Computed values

Q: What does r2SCANh give for Al6AuH36Li5Rb12 [No. 148] (ISPIN = 1)?
A: The atomic volume is 14.8 Å^3/atom.

Q: What does DFT (r2SCAN) give for Au2O8Sr5 [No. 139] (temperature: 300, carriers: electrons, doping: 19)?
A: The effective polar optical phonon energy is 40 meV and the longitudinal elastic modulus (AMSET input) is 156 GPa.

Task: estimate the r2SCAN+rVV10 result for a neutral missing selenium atom in Nb3Se6V [No. 182].
Answer: change in total supercell magnetisation on introducing a vacancy 0.03 μ_B

Task: estimate the DFT (r2SCAN) result for the (10-110) S4Sc5Se surface [No. 166].
Answer: molecular NH3 adsorption energy (DFT, r2SCAN) -0.95 eV

Q: What does r2SCAN, against HSE06's band edges give for indium at the germanium position in Ge3N4 [No. 159]?
A: The E_A − E_V is 1.00 eV and the ionisation energy of the defect's deepest level with respect to the closer band edge is 1.00 eV.

Task: estimate the DFT (r2SCAN) result for BPrPt3 [No. 99].
Answer: atomic volume 16.6 Å^3/atom
Measurements on it find a volume of 16.15 Å³/atom (diffraction).

Task: estimate the r2SCAN+rVV10 result for CuAu-ordered AsGa2P.
Answer: elongation of the equilibrium crystal shape 1.01, flatness of the minimum-surface-energy crystal shape 1, area fraction of the dominant facet family in the Wulff shape 65 %, weighted surface energy γ̄ (Wulff shape) 0.96 J/m2, energy of formation for a particle 5 nanometres in size -0.304 eV per atom and ECS sphericity 0.92

Task: estimate the DFT (r2SCAN) result for Hf3NZr [No. 31].
Answer: shear modulus 74 GPa and elastic modulus 188 GPa

Q: What does r2SCAN+rVV10 give for BiIn3Te2 [No. 139]?
A: The formation enthalpy is -0.28 eV per atom.

Task: estimate the DFT (r2SCAN) result for GaGe3Pd4 [No. 6].
Answer: bulk elastic modulus 137 GPa

Task: estimate the DFT (r2SCAN) result for V4Zn5 [No. 139].
Answer: formation enthalpy -0.08 eV per atom

Q: What does an optimally tuned hybrid with spin-orbit coupling give for I3PbRb [No. 62]?
A: The theoretical band gap is 3.31 eV.

Task: estimate the DFT (r2SCAN) result for the (102) CuEr2Ga surface [No. 123].
Answer: surface energy 1.20 J/m2

Q: What does DFT (r2SCAN) give for Ba4H6O [P63mc]?
A: The formation enthalpy is -1.01 eV per atom.

Task: estimate the DFT (r2SCAN) result for the (101) surface of Ta3Nb13 [Amm2].
Answer: surface energy 2.61 J/m2

Q: What does r2SCAN+rVV10 give for B2 CaCd [No. 221]?
A: The atomic volume is 27.3 Å^3/atom.

Q: What does DFT (r2SCAN) give for HgMgSe4Zn2 [No. 121]?
A: The theoretical band gap is 1.45 eV.

Q: What does DFT (r2SCAN) give for Ga4S4Sn [No. 205]?
A: The atomic volume is 22.6 Å^3/atom.

Task: estimate the DFT (r2SCAN) result for an interstitial boron atom in Ruddlesden–Popper Ba3O7Zr2.
Answer: net cell magnetic moment change ΔM for one added B atom 1 μ_B

Task: estimate the derived from HSE06, and from the study of doping limits (r2SCAN, against HSE06's band edges) result for B3 AlSb.
Answer: separation of the n-type and p-type Fermi-level pinning energies 2.39 eV

Q: What does RPBE give for the (113) Ag5Pd6Sb surface [No. 47]?
A: The adsorption energy of intact O2 (RPBE) is -0.08 eV.

Q: What does DFT (r2SCAN) give for LaPd3Pt2 [P6/mmm]?
A: The theoretical band gap is 0.00 eV.

Task: estimate the DFT (r2SCAN) result for OTi3Zn [No. 63].
Answer: atomic volume 13.4 Å^3/atom

Q: What does DFT (r2SCAN) give for HgMoTi2 [No. 123]?
A: The net spin moment is 0.00 Bohr magnetons per atom.